- tetragonal ZrRb4Te4 in P42/nmc, No. 137: r2SCAN+rVV10 volume per atom 46 Å³ per atom
- tetragonal potassium uranate (K2UO4) in I4/mmm, No. 139: r2SCAN volume per atom 18 Å³ per atom [observed: volume = 17.62 Å³/atom (diffraction)]
- orthorhombic CuBiTe2 in Pnma, No. 62: r2SCAN+rVV10 volume per atom 30 Å³ per atom
- tetragonal Ga2AgAsSe2 in I-4m2, No. 119: r2SCANh volume per atom 24 Å³ per atom
- trigonal AlBi3Si6O18 in P3, No. 143: r2SCANh volume per atom 14 Å³ per atom
- monoclinic PdDy2Ge in P21/m, No. 11: r2SCAN volume per atom 23 Å³ per atom
- triclinic W8TiBa7O32 in P1, No. 1: B3LYP volume per atom 17 Å³ per atom
- orthorhombic Mo8AlGa7O32 in Fmm2, No. 42: r2SCAN+U volume per atom 11 Å³ per atom
- cubic magnesium polonide (MgPo) in F-43m, No. 216: r2SCAN+rVV10 volume per atom 36 Å³ per atom
- B2 TlLa: r2SCAN volume per atom 31 Å³ per atom [observed: volume = 30.49 Å³/atom (diffraction)]
- monoclinic Rb4LuBiI10O30 in C2, No. 5: r2SCANh volume per atom 17 Å³ per atom
- tetragonal PdBa2O4 in I4/mmm, No. 139, spin-unpolarized: r2SCAN volume per atom 16 Å³ per atom
- monoclinic V8TiHf3 in Cm, No. 8: r2SCAN volume per atom 16 Å³ per atom
- trigonal Mo3I8 in P-3m1, No. 164: r2SCAN+rVV10 volume per atom 34 Å³ per atom
- monoclinic UNiSr2O6 in P21/c, No. 14: r2SCAN+U+rVV10 volume per atom 13 Å³ per atom
- monoclinic Zn15SrSi16As16P16 in C2, No. 5: r2SCANh volume per atom 20 Å³ per atom
- hexagonal Nb3FeS6 in P6322, No. 182: r2SCAN volume per atom 18 Å³ per atom [observed: volume = 17.53 Å³/atom (diffraction)]
- orthorhombic Cu2SrLi4 in Cmmm, No. 65: r2SCAN volume per atom 21 Å³ per atom
- monoclinic holmium pentaphosphide (HoP5) in P21/m, No. 11: r2SCAN volume per atom 20 Å³ per atom
- Cu3SbS3 in P212121: r2SCAN+rVV10 volume per atom 19 Å³ per atom [observed: Cu3SbS3 (I-43m): volume = 19.51 Å³/atom (diffraction)]
- tetragonal Pb2GaSb in I-42d, No. 122: r2SCAN+rVV10 volume per atom 35 Å³ per atom
- K2NiF4-type rubidium tetrafluorozincate: HSE06 volume per atom 17 Å³ per atom
- rhombohedral Ag6TeO8 in R-3, No. 148: r2SCAN volume per atom 14 Å³ per atom
- rhombohedral BiLi3Te3 in R-3, No. 148: r2SCAN+rVV10 volume per atom 29 Å³ per atom
- BaBiO(BO3) in Pnma: r2SCAN volume per atom 15 Å³ per atom
- Ca2CoRu3B4 in C2: r2SCAN volume per atom 14 Å³ per atom
- rock-salt yttrium monotelluride in Fm-3m, No. 225: r2SCAN volume per atom 29 Å³ per atom [observed: volume = 28.57 Å³/atom (diffraction)]
- monoclinic HgPb2O2I2 in C2/m, No. 12: r2SCAN+rVV10 volume per atom 26 Å³ per atom
- triclinic Na4TeO5 in P-1, No. 2: r2SCAN+rVV10 volume per atom 12 Å³ per atom [observed: volume = 11.88 Å³/atom (diffraction)]
- BiTaO4 in Pnna: r2SCAN volume per atom 14 Å³ per atom [observed: volume = 13.72 Å³/atom (diffraction)]
- hexagonal MnHfGe in P-62m, No. 189: r2SCAN volume per atom 17 Å³ per atom
- monoclinic ZnCu4Ni3 in C2/m, No. 12: r2SCAN volume per atom 11 Å³ per atom